Benchmark for rock-salt LuSe

Volume. Calculations give 21.86 Å³/atom with vdW-DF-cx, 21.62 Å³/atom with PBE+D3(BJ), 21.24 Å³/atom with SOGGA, 22.4 Å³/atom with DFT (PBE), 21.69 Å³/atom with r²SCAN+D4, 22.02 Å³/atom with DFT (r2SCAN), 20.8 Å³/atom with DFT (LDA), 21.96 Å³/atom with PBE+D3, 21.37 Å³/atom with DFT (PBEsol), 21.52 Å³/atom with WC, 22.38 Å³/atom with PET-OMat-S (machine-learned potential), 22.22 Å³/atom with PET-MAD-S 1.6 (machine-learned potential), 22.03 Å³/atom with PET-OMAD-S (machine-learned potential) and 22.2 Å³/atom with hybrid DFT (HSE06). Experiment gives 21.67 Å³/atom (diffraction).

Lattice constant a. Calculations give 5.606 Å with DFT (r2SCAN), 5.549 Å with DFT (PBEsol) and 5.631 Å with DFT (PBE). Experiment gives 5.572 Å (NaCl type, 298 K) and 5.576 Å (diffraction).